Simulation summary

Within LDA, P1 S4 Sb1 in C2221, no. 20 is found to have a volume of 24.1 Å³/atom. In the lab, P1 S4 Sb1 (P-1) shows a volume of 25.58 Å³/atom (293 K, diffraction).
Within LDA, W_{Nb} in niobium aluminum carbide Nb3Al2C in P4132, no. 213 (1 out of 12) is found to have a calculated gap between filled and empty levels of 0.000 eV.
Within r2SCAN+D3(BJ), Te substituting for Br in BaH5O3Br in P4/nmm (1 in 4) is found to have a net spin moment of the cell of 1 μB.
intermetallic PdCu2Sn4(10-11) surface in R-3m, no. 166 (11.0 Å thick) was studied in LDA, where its surface energy equals 0.99 J/m2.
Within HSE06, intermetallic LaCo2Zn5 in Immm, no. 71 (remark: doubtful: it includes the strain energy of another functional's geometry) is found to have a formation energy of 0.05 eV/atom.
Zn_{Ga}[0] in intermetallic Zn3Ga3Al in R-3, no. 148 (28 atoms per supercell, pure elements as reference) was studied in optPBE-vdW (remark: doubtful: it includes the strain energy of another functional's geometry), where its formation energy equals -0.06 eV.
Within HSEsol, Zr4IrPt7Ag4 in C2/m (close pair) is found to have a density of states within about 0.4 eV of the Fermi level of 0.310 states/eV per atom.
Within r2SCAN, C_{N} (next to 1 Ga and 3 In) in As1 Ga1 In1 N1 in Cm, no. 8 (1 out of 8) is found to have a lattice constant a of 13.88 Å, a lattice constant b of 3.679 Å, a lattice constant c of 6.625 Å, a mean distance from the doped site to its 4 nearest neighbours of 2.142 Å and a change in volume per atom of 0.171 %.
Sn_{P} in barium gold phosphide BaAu2P4 in Fddd, no. 70 (1 out of 16) was studied in r2SCAN, where its substitution energy equals 1.22 eV.
Within r2SCAN, Zr4C2NO in Cmmm is found to have a volume of 12.6 Å³/atom.
Within PBEsol, the (110) surface of VMnFeGa in F-43m (6.0 Å film) (remark: doubtful) is found to have a magnetic moment of 0.61 μB/atom.
A (010) slab of vanadium manganese germanide V5Mn6Ge in Cmmm, no. 65 (6.0 Å thick) was studied in r2SCAN (remark: doubtful), where its surface energy equals 2.36 J/m2.
the cesium potassium actinium chloride Cs3KAc4Cl16 in R-3m, no. 166 was studied in r2SCAN (remark: doubtful), where its hole mass (harmonic mean over directions) equals 4.313 m_e.
Within AM05, O_{P} in Al5 P2 Sb3 in I-4m2, no. 119 (1 out of 10) is found to have a calculated gap between filled and empty levels of 0.000 eV.
N_{O} (site 1 of 3) in magnesium zinc oxide MgZn2O3 in Cc, no. 9 (1 out of 18) was studied in vdW-DF2, where its net spin moment of the cell equals 1 μB and its largest spin moment on one atom equals 0.679 μB.
Within PBEsol, the scandium vanadium indium nitride Sc2VInN in P4/mmm, no. 123 is found to have a density of states within about 0.4 eV of the Fermi level of 0.624 states/eV per atom, a spin polarisation near the Fermi level of -17.01 % and a largest spin moment on one atom of 0.702 μB.
the rubidium scandium iron chloride RbScFeCl6 in P312, no. 149 was studied in M11 (remark: doubtful), where its calculated widest gap near the Fermi level equals 10.36 eV.
Within PET-OMat-S (machine-learned potential), the lanthanum palladium nickel antimonide LaPdNiSb2 in P4/nmm, no. 129 (remark: without LO-TO splitting) is found to have a highest zone-center phonon of 225 cm-1.
Within r2SCAN, a neutral Si vacancy (next to 4 C) in Si2C in I-4m2 (54-atom cell) is found to have a mean outward shift of the defect site's first shell of neighbours of 0.244 Å and a largest shift of a host atom of 0.246 Å.
Ba_{Sr} (4-fold site) in intermetallic Sr3Mg2 in P4/mbm, no. 127 (1 out of 18) was studied in AM05, where its density of states within about 0.4 eV of the Fermi level equals 1.054 states/eV per atom.
As_{S} in Ga1 In1 S1 Se1 in C2/m, no. 12 (1 out of 6) was studied in r2SCAN+rVV10, where its substitution energy equals 2.04 eV.
Ge_{Pt}[0] in calcium platinum germanide Ca2Pt2Ge in Fdd2, no. 43 (30 atoms per supercell, pure elements as reference) was studied in PET-OMAD-S (machine-learned potential), where its formation energy equals 1.16 eV.
Within TASK, a 2D form of indium gallium selenide In3GaSe4 in Cm, no. 8 (1-layer) is found to have an electron effective mass of 0.23 m_e.
A film with its surfaces parallel to the (110) planes of intermetallic ZrAu2 (thickness of about 10 Å, with substitution of the outermost Au by Ag) was studied in PBEsol, where its density of states within about 0.2 eV of the Fermi level equals 0.737 states/eV per atom.